Calculated properties

1. Sr2Hf7O16 (space group R-3): HSE06 hybrid DFT lattice thermal conductivity along the a axis at room temperature from the Boltzmann transport equation with HSE06 5.34 W/m-K, lattice thermal conductivity along the b axis at room temperature from the Boltzmann transport equation with HSE06 5.34 W/m-K, HSE06 lattice thermal conductivity κ_lat in the c direction at room temperature from the phonon Boltzmann equation 6.29 W/m-K, Λ at κ_cum/κL = 0.5 (HSE06 phonon BTE, 300 K) 41.0 nm, HSE06-BTE average κ_lat at room temperature with no isotope scattering 5.66 W/m-K, τ_4ph⁻¹/τ_tot⁻¹ for heat-carrying phonons at room temperature (HSE06, Boltzmann equation) 4.5 %
2. tetragonal zinc antimonate (space group No. 136): HSE06 hybrid DFT lattice thermal conductivity along the a axis at room temperature from the Boltzmann transport equation with HSE06 19.73 W/m-K, lattice thermal conductivity along the b axis at room temperature from the Boltzmann transport equation with HSE06 19.73 W/m-K, HSE06 lattice thermal conductivity κ_lat in the c direction at room temperature from the phonon Boltzmann equation 19.91 W/m-K, Λ at κ_cum/κL = 0.5 (HSE06 phonon BTE, 300 K) 71.5 nm, HSE06-BTE average κ_lat at room temperature with no isotope scattering 20.31 W/m-K, τ_4ph⁻¹/τ_tot⁻¹ for heat-carrying phonons at room temperature (HSE06, Boltzmann equation) 5.8 %
3. rhombohedral BaSr2(PO4)2 (space group No. 166): HSE06 hybrid DFT lattice thermal conductivity along the a axis at room temperature from the Boltzmann transport equation with HSE06 1.21 W/m-K, lattice thermal conductivity along the b axis at room temperature from the Boltzmann transport equation with HSE06 1.21 W/m-K, HSE06 lattice thermal conductivity κ_lat in the c direction at room temperature from the phonon Boltzmann equation 1.25 W/m-K, Λ at κ_cum/κL = 0.5 (HSE06 phonon BTE, 300 K) 3.0 nm, HSE06-BTE average κ_lat at room temperature with no isotope scattering 1.23 W/m-K, τ_4ph⁻¹/τ_tot⁻¹ for heat-carrying phonons at room temperature (HSE06, Boltzmann equation) 23.5 %
4. scheelite-type CaMoO4 (space group I41/a): HSE06 hybrid DFT lattice thermal conductivity along the a axis at room temperature from the Boltzmann transport equation with HSE06 3.01 W/m-K, lattice thermal conductivity along the b axis at room temperature from the Boltzmann transport equation with HSE06 3.01 W/m-K, HSE06 lattice thermal conductivity κ_lat in the c direction at room temperature from the phonon Boltzmann equation 2.68 W/m-K, Λ at κ_cum/κL = 0.5 (HSE06 phonon BTE, 300 K) 9.3 nm, HSE06-BTE average κ_lat at room temperature with no isotope scattering 2.94 W/m-K, τ_4ph⁻¹/τ_tot⁻¹ for heat-carrying phonons at room temperature (HSE06, Boltzmann equation) 7.5 % [expt.: thermal conductivity = 3.95 W/(m K) (in the basal plane, 295 K, quoted from Flournoy and Brixner 1965), thermal conductivity = 3.82 W/(m K) (along c, 295 K, quoted from Flournoy and Brixner 1965)]
5. tetragonal ordered Mg0.5Cd0.5SiAs2 (space group No. 82): HSE06 hybrid DFT lattice thermal conductivity along the a axis at room temperature from the Boltzmann transport equation with HSE06 10.89 W/m-K, lattice thermal conductivity along the b axis at room temperature from the Boltzmann transport equation with HSE06 10.89 W/m-K, HSE06 lattice thermal conductivity κ_lat in the c direction at room temperature from the phonon Boltzmann equation 9.68 W/m-K, Λ at κ_cum/κL = 0.5 (HSE06 phonon BTE, 300 K) 278.0 nm, HSE06-BTE average κ_lat at room temperature with no isotope scattering 10.67 W/m-K, τ_4ph⁻¹/τ_tot⁻¹ for heat-carrying phonons at room temperature (HSE06, Boltzmann equation) 11.0 %
6. monoclinic ordered Mg0.25Zn0.75O (space group No. 8): HSE06 hybrid DFT lattice thermal conductivity along the a axis at room temperature from the Boltzmann transport equation with HSE06 30.70 W/m-K, lattice thermal conductivity along the b axis at room temperature from the Boltzmann transport equation with HSE06 36.54 W/m-K, HSE06 lattice thermal conductivity κ_lat in the c direction at room temperature from the phonon Boltzmann equation 30.70 W/m-K, Λ at κ_cum/κL = 0.5 (HSE06 phonon BTE, 300 K) 159.1 nm, HSE06-BTE average κ_lat at room temperature with no isotope scattering 35.06 W/m-K, τ_4ph⁻¹/τ_tot⁻¹ for heat-carrying phonons at room temperature (HSE06, Boltzmann equation) 7.0 %
7. tetragonal CuGa2AsSe2 (space group No. 119): HSE06 hybrid DFT lattice thermal conductivity along the a axis at room temperature from the Boltzmann transport equation with HSE06 9.78 W/m-K, lattice thermal conductivity along the b axis at room temperature from the Boltzmann transport equation with HSE06 9.78 W/m-K, HSE06 lattice thermal conductivity κ_lat in the c direction at room temperature from the phonon Boltzmann equation 6.28 W/m-K, Λ at κ_cum/κL = 0.5 (HSE06 phonon BTE, 300 K) 123.9 nm, HSE06-BTE average κ_lat at room temperature with no isotope scattering 8.73 W/m-K, τ_4ph⁻¹/τ_tot⁻¹ for heat-carrying phonons at room temperature (HSE06, Boltzmann equation) 13.5 %
8. cubic pyrochlore yttrium digermanate: HSE06 hybrid DFT lattice thermal conductivity along the a axis at room temperature from the Boltzmann transport equation with HSE06 6.54 W/m-K, lattice thermal conductivity along the b axis at room temperature from the Boltzmann transport equation with HSE06 6.54 W/m-K, HSE06 lattice thermal conductivity κ_lat in the c direction at room temperature from the phonon Boltzmann equation 6.54 W/m-K, Λ at κ_cum/κL = 0.5 (HSE06 phonon BTE, 300 K) 50.7 nm, HSE06-BTE average κ_lat at room temperature with no isotope scattering 6.57 W/m-K, τ_4ph⁻¹/τ_tot⁻¹ for heat-carrying phonons at room temperature (HSE06, Boltzmann equation) 9.8 %